Within DFT (LDA), TiHf2S4Se2 [P-3m1] (remark: doubtful: it includes the strain energy of another functional's geometry) is found to have a heat of formation of -1.4 eV/atom.
Within PET-OMat-S (machine-learned potential), Nb₄WCN₄ [P6̄m2] is found to have a volume of 11 Å³/atom.
HfMoGe [Pnma] (+1% biaxial strain in the (010) plane) was studied in DFT (PBEsol), where its volume equals 17 Å³/atom.
WCuNi₂ [I4̄m2] was studied in PET-OMat-S (machine-learned potential), where its G_H equals 65.99 GPa, its polycrystalline Young's modulus (Hill) equals 180.0 GPa, its elastic constant C11 equals 274.1 GPa, its elastic constant C12 equals 208.3 GPa, its elastic constant C13 equals 187.0 GPa and its elastic constant C33 equals 268.9 GPa.
Pb₃MgS₂Se₂ [R3̄m] was studied in DFT (PBEsol), where its volume equals 25 Å³/atom.
HfPtS4 [P-3m1] (-2% biaxial strain in the (0001) plane) was studied in SevenNet-0+D3(BJ) (machine-learned potential), where its volume equals 19 Å³/atom.
1T-SnSe₂ [P3̄m1] was studied in HSE06+D3 (remark: without LO-TO splitting), where its highest-frequency Γ mode without LO–TO splitting equals 259 cm^-1.
Within DFT (PBEsol), LiSn₂I₅ [C2] (uniaxial strain ∥ [100]: +1%) is found to have a total (electronic + ionic) dielectric constant of 29.
ordered InP₀.₂₅Sb₀.₇₅ [P4̄m2] was studied in hybrid DFT (HSE06), where its computed E_g^dir equals 0.348 eV.
Within hybrid DFT (HSE06), ordered Mg₀.₇₅Zn₀.₂₅O [P6̄m2] is found to have a unit-cell parameter a of 3.482 angstrom, a unit-cell parameter c of 8.459 angstrom, a mass density of 3.783 g cm⁻³ and an average nearest-neighbor distance ⟨d_NN⟩ of 2.010 angstrom.
Within DFT (r2SCAN), CaO2 [Immm] (remark: without LO-TO splitting) is found to have a highest-frequency Γ mode without LO–TO splitting of 902 cm^-1.
Within HSE06+D3, N [P1̄] (remark: doubtful: the differences between the cells may be largely numerical noise or rounding; without LO-TO splitting) is found to have a highest-frequency Γ mode without LO–TO splitting of 2556 cm^-1. When N2 (Pa-3) is measured, the highest zone-centre phonon is 2328 cm⁻¹ (Raman).